Within PET-MAD-S 1.6 (machine-learned potential), ZrSi3Ge4 [Pm] is found to have a shear modulus (Hill average) of 34.40 GPa and a Young's modulus (Hill average) of 90.93 GPa.
Within DFT-PBEsol, BaSrZr2O6 [Amm2] (+0.5% uniaxial strain along [001]) is found to have an energy relative to the unstrained cell of 0.175 meV/atom and a uniaxial stress, positive in tension of 0.973 GPa.
SrClI [F-43m] was studied in DFT-PBE (remark: doubtful), where its mean electron mass equals 0.33 m_e.
LiBiNF [R3m] was studied in PBE+D3(BJ), where its hole mass (harmonic mean over directions) equals 1.363 m_e.
Within rVV10, Ge2SbGaTe5 [P3m1] is found to have a density of states within about 0.2 eV of the Fermi level of 0.350 states/eV per atom.
SiGe [I-4m2] was studied in DFT-PBE, where its density equals 4.846 g/cm³, its mean distance to the nearest neighbour equals 2.599 Å, its lattice constant a equals 5.013 Å, its lattice constant c equals 2.747 Å and its mean distance from the Ge site to its 6 nearest neighbours equals 2.648 Å.
Within DFT (LDA), PdCo3Fe4 [Im-3m] (remark: doubtful: it includes the strain energy of another functional's geometry) is found to have an energy of formation of 0.16 eV/atom.
Cd4SeTe3 [P-4m2] (on the lattice of Hg4SeTe3) was studied in PBEsol+D3(BJ), where its calculated smallest direct gap equals 0.477 eV.
VScLa2O6 [P4/mmm] was studied in DFT-PBEsol, where its density of states within about 0.2 eV of the Fermi level equals 0.288 states/eV per atom, its spin polarisation near the Fermi level equals 80.99 % and its largest spin moment on one atom equals 1.519 μB.
Within LAK, a sheet of WSe2 is found to have a mean in-plane Young's modulus of the sheet of 119.9 N/m.
PbSi2C3 [P3m1] was studied in DFT-PBEsol, where its energy of formation equals 0.53 eV/atom.
alpha-cobalt was studied in DFT-PBE (remark: without LO-TO splitting), where its top optical phonon equals 236 cm-1.
Within DFT-PBE, cubic perovskite CsHgF3 [Pm-3m] is found to have a lattice constant a of 4.673 Å, a density of 6.356 g/cm³ and a mean distance to the nearest neighbour of 2.530 Å. In experiments on it, a = 4.57 Å.
Within DFT-PBE, BiZn2Br [R-3m] is found to have a calculated band gap of 0.00 eV.
Within MACE-MPA-0+D3(BJ) (machine-learned potential), magnesium germanium nitride [R3m] (-1.6% biaxial strain in the (0001) plane) is found to have a lowest optical phonon at the zone centre (negative if imaginary) of 130.6 cm⁻¹.
Within rigid-ion Morse (force field), Sn2GeSiO8 [Cmm2] (-3.6% biaxial strain in the (010) plane) is found to have a volume of 9.8 Å³/atom.
Sb2SSeI2 [Pmn21] was studied in MACE-MPA-0+D3(BJ) (machine-learned potential), where its volume equals 30.9 Å³/atom.
TiZrCa2O6 [Pmm2] was studied in DFT-PBEsol, where its volume equals 13.0 Å³/atom.
Within PET-MAD-S 1.6 (machine-learned potential), SnCuInAg [Pm] (at 1.5 GPa) is found to have a volume of 19.5 Å³/atom.
ScGa2Al3N6 [C2/m] was studied in DFT-r2SCAN, where its mean distance from the Al site to its 6 nearest neighbours equals 2.050 Å.
Within rigid-ion Morse (force field), ZnMgO2 [Cm] (+3% biaxial strain in the (001) plane) is found to have an energy relative to the unstrained cell of 9.581 meV/atom and a mean in-plane stress, positive in tension of 4.222 GPa.
NbTaP2 [Imm2] (+1% uniaxial strain along [010]) was studied in DFT-PBE, where its volume equals 16.0 Å³/atom.
Within PET-OMat-S (machine-learned potential), Al2TeS [R-3m] is found to have an energy of formation of -0.30 eV/atom.
Within DFT-PBE, W5Mo2 [C2/m] (-2.4% biaxial strain in the (010) plane) is found to have a lattice constant a of 9.308 Å, a lattice constant b of 4.588 Å, a lattice constant c of 5.150 Å, a density of 16.86 g/cm³, a mean distance to the nearest neighbour of 2.684 Å and a shortest distance from Mo to its first shell of neighbours of 2.680 Å.
Within DFT-PBE, InSc3N4 [Cmmm] (+2.4% biaxial strain in the (001) plane, other dimensions held) is found to have a mean electron mass of 0.31 m_e.
Within RPBE, Pt3Co3Fe2 [P-4m2] is found to have a net moment of 1.54 μB/atom.
tungsten disulfide [P63/mmc] (-1.2% biaxial strain in the (0001) plane) was studied in PBE+D3(BJ), where its calculated band gap equals 0.91 eV. As measured, unstrained WS2 (P63/mmc) has a band gap of 1.4 eV (bulk, indirect).
MoW2HfN4 [P3m1] (+1.5% shear strain between [1-100] and [11-20]) was studied in PET-MAD-S 1.6 (machine-learned potential), where its energy relative to the unstrained cell equals 0.922 meV/atom and its shear stress equals 2.028 GPa.
Ni3N [P6322] (+2% biaxial strain in the (0001) plane) was studied in PBE+rVV10L, where its density of states within about 0.2 eV of the Fermi level equals 0.585 states/eV per atom, its energy relative to the unstrained cell equals 6.101 meV/atom and its mean in-plane stress, positive in tension equals 4.931 GPa.
rock-salt zirconium nitride was studied in DFT (LDA) (remark: without LO-TO splitting), where its top optical phonon equals 513 cm-1.
A 2D sheet of bismuth telluride (-1% biaxial strain in its plane) was studied in DFT-PBE, where its electron affinity equals 4.36 eV.
Within DFT-PBE, In2NAs [R3m] (+3% biaxial strain in the (11-20) plane) is found to have a strain normal to the (11-20) plane of -2.672 %.